crystal, space group, system, theory, remark, result, measured
CoRu, R-3m, "[11-20], [1-100] shear strain component = +3.6%", WC, not the ground state, net magnetic moment μ 0.41 μB per atom, -
NbCrTe₄, P2/m, -, rev-vdW-DF2, -, N(E) within ~0.2 eV of EF 0.512 states/eV per atom; spin polarization around the Fermi energy -7.06 %; maximum site-projected spin moment 2.575 μB, -
CdHgTe2, P3m1, P3m1 order with 12% unlike pairs, DFT (PBE), -, density 6.439 g/cm3; average distance from each atom to its closest neighbor 2.875 angstrom; lattice parameter a 4.690 angstrom; cell parameter along the c axis 30.77 angstrom, -
HfPtSi, Pnma, +1.2% biaxial strain in the (001) plane, DFT (PBEsol), -, ΔE vs. the undeformed cell 5.059 meV atom⁻¹; ⟨σ∥⟩ (tension positive) 4.257 GPa, -
Fe₉GdGe₂, I4₁/amd, -, PBE+U, -, lattice parameter a 10.14 angstrom; cell parameter along the c axis 6.312 angstrom, -
SbVC₂, -, two-dimensional crystal, HSEsol, -, theoretical electronic band gap 0.90 eV, -
ordered InTe₀.₅Se₀.₅, -, "two-dimensional crystal, uniaxial strain of +2% in the sheet plane, transverse to the shortest primitive vector", DFT-LDA, doubtful, valence band maximum below the vacuum level 5.44 eV, -
Sn₆CuAu₅, P-3m1, -, DFT (PBE), -, N(E) within ~0.4 eV of EF 0.353 states/eV per atom, -
tetragonal SiS2, I-42d, "+1.5% biaxial strain in the (001) plane, other dimensions held", DFT-LDA, -, lowest Γ-point phonon frequency excluding acoustic modes (imaginary reported as negative) 114.5 cm^-1; average high-frequency dielectric constant 5.598; direction-averaged n(0) 2.366; birefringence (ne − no) 0.031, -
Cs2HgO2, I4/mmm, -2% biaxial strain in the (001) plane, RPBE, -, theoretical min. direct gap 2.251 eV, -
Pt2SSeTe2, Pm, -2% biaxial strain in the (001) plane, r2SCAN+rVV10, -, N(E) within ~0.2 eV of EF 0.275 states/eV per atom; ΔE vs. the undeformed cell 6.119 meV atom⁻¹; ⟨σ∥⟩ (tension positive) -2.308 GPa, -
AlScLu₂O₆, I4/m, external pressure of 16 GPa, r2SCAN meta-GGA, -, mean atomic volume 10.2 Å³/atom, -
B₂NAs, P-4m2, (110)-plane biaxial strain: -0.5%, DFT (PBEsol), -, lowest Γ-point phonon frequency excluding acoustic modes (imaginary reported as negative) 303.1 cm^-1, -
aktashite (Hg₃Cu₆As₄S₁₂), -, uniaxial strain ∥ [0001]: -1%, DFT (PBEsol), -, mean atomic volume 19.8 Å³/atom, unstrained Hg3Cu6As4S12 (R3): volume = 20.31 Å³/atom (diffraction)
Sn₂Rb₂H₅Br, P4/mmm, external pressure of 3 GPa, DFT (PBE), -, relative volume change -12.26 %, -
HfZnO3, R32, -, WC, -, direction-averaged hole mass mh (harmonic mean) 1.759 m_e, -